Simulation summary

Formula, Symmetry, System, Method, Result, observed
3R-copper aluminum dioxide, -, "(0001) biaxial strain, ε∥ = -3%, ε⊥ = 0", PBEsol, ⟨dNN⟩ 1.850 Å; shortest bond length from Al to its first coordination sphere 1.873 Å; maximum first-shell bond length around aluminum 1.873 Å, -
HfZr2TiN4, I-4m2, -, PBEsol, V/N 11.2 A^3/atom, -
greenockite (cadmium monosulfide), -, at a pressure of 3 GPa, PBEsol, relative volume change -4.300 %, -
copper, -, +0.75% biaxial strain parallel to (001), RPBE, V/N 12.4 A^3/atom, unstrained Cu (Fm-3m): volume = 11.58 Å³/atom (diffraction)